Simulation summary

DFT-PBEsol run on TaAg₆Pt₂ [Immm] finished: volume = 16 Å³/atom
DFT (r2SCAN) run on Cd2ZnS2Te [Imm2], (100) surface, 8.3 Å film finished: ionization energy = 5.8 eV
DFT (r2SCAN) run on GaSn₂Sb (110) surface [I4̄2d], slab thickness = 6.7 Å finished: mean distance to the nearest neighbour = 2.724 Å, distance between the film's outermost nuclei = 5.403 Å, shortest distance between two atoms = 2.652 Å
PET-MAD-S 1.6 (machine-learned potential) run on Pd₅Pt₃Si [Imm2] finished: formation energy = -0.2 eV/atom
DFT-PBEsol run on Ta₂NbW₃ (010) surface [Cmmm], slab thickness = 6.8 Å finished: density of states within about 0.2 eV of the Fermi level = 0.964 states/eV per atom
DFT (LDA) run on Na₂AgPbCl₆ [R3], S replacing Cl (site 2 of 2), 1 out of 24 finished: density of states within about 0.4 eV of the Fermi level = 0.312 states/eV per atom
DFT (r2SCAN) run on Ba₂NF [R3̄m] finished: volume = 23 Å³/atom
DFT-PBEsol run on Ba₂YAg₃Bi₄ [P4̄m2], neutral interstitial H atom, 30-site supercell finished: density of states within about 0.4 eV of the Fermi level = 0.351 states/eV per atom
MACE-MPA-0 (machine-learned potential) run on V₂FeNiSn₂ [I4̄2d] finished: bulk modulus = 125 GPa
DFT (LDA) run on 6H-SiC [P6₃mc], Ge replacing C (site 1 of 3), 4.17% Ge substitution finished: calculated widest gap near the Fermi level = 0.251 eV, calculated gap between filled and empty levels = 0.251 eV; vs measured: undoped SiC (6H, P63mc): band gap = 3.0 eV (UV-Vis-NIR transmission)
hybrid DFT (HSE06) run on Zr2InN, (11-20) film, about 10 Å thick (on the ordered crystal's own axes), with Bi for the outermost In finished: work function = 3.3 eV
r2SCAN+D3(BJ)-ATM run on LaIr2Al3 [Cmcm], (110) surface, 18.5 Å film finished: density of states within about 0.2 eV of the Fermi level = 0.477 states/eV per atom